Calculated properties

Compound, Space group, measured, Functional, Remark, net magnetic moment μ [μB per atom]
AgBSe₂, I4̄2d, -, r2SCANh, -, 0.00
Mn16PdCr7O32, P-1, -, HSE06, the magnetic order is undecided, 0.07
Sr(AsF₆)₂, P4̄m2, -, HSE06+D3, -, 0.00
Ru2P, Pnma, -, r2SCAN, -, 0.32
LaFeGe₃, I4mm, -, r2SCAN, -, 0.24
Cs₈AgCu₁₆V₇Se₃₂, P1, -, r2SCAN+rVV10, the magnetic order is undecided, 0.03
Cu₇Cd₄Ge, P1̄, -, r2SCAN, -, 0.00
CaMg6Ga2, R-3m, -, r2SCAN, -, 0.00
NiRu₆₃, Fmm2, -, r2SCAN, -, 0.00
Au₂S, Pn3̄m, -, HSEsol, -, 0.00
CaPd₂Zn₉, I4₁/amd, -, r2SCAN, -, 0.00
Sc₅SiTe₄, R3̄m, -, r2SCAN+rVV10, -, 0.00
V2O3(SeO4)2, C2/c, -, HSE06, -, 0.00
Sr₂ZnO₃, C2/c, -, r2SCAN, -, 0.00
Sr₃FeTiO₇, I4mm, -, r2SCAN, the magnetic order is undecided, 0.32
Ca3Cu4, Immm, -, r2SCAN, -, 0.00
HfFeGe₂, Pbam, -, r2SCAN, -, 0.00
Li₅YS₄, P2/m, -, r2SCANh, -, 0.00
W₁₅IrB₁₆, C2, -, r2SCAN, -, 0.00
Pb₃GeTe₄, Pm3̄m, -, r2SCAN+rVV10, -, 0.00
GaIr₂O₆, P4̄2₁m, -, r2SCAN, -, 0.00
Hf₂Se₃S₃, Pm, -, r2SCAN+D4, -, 0.00
La₃YSc₄O₁₂, Pm, -, HSE06, -, 0.00
La₂C₂Se, C2/c, -, r2SCAN, -, 0.00
CaZn15Nb8N24, P1, -, r2SCANh, -, 0.00
CrTa₁₁N₁₂, R32, -, PBEsol, the magnetic order is undecided, 0.01
Ti₅Rh₆Ge, P2/m, -, r2SCAN, -, 0.00
HfNbC₂, R3m, -, r2SCAN, -, 0.00
GdPdCd, P-62m, "net moment = 2.43 μB/atom (give or take 0.1, in a field of 5 T, at 4.2 K, by magnetisation measurements)", r2SCAN, the magnetic order is undecided, 2.50
Ti3NbAl2, P-3m1, -, r2SCAN, the magnetic order is undecided, 0.02
Nb₂As₄O₁₅, P2₁, -, r2SCAN, -, 0.00
ZrNiIr, Imma, -, PBEsol, -, 0.00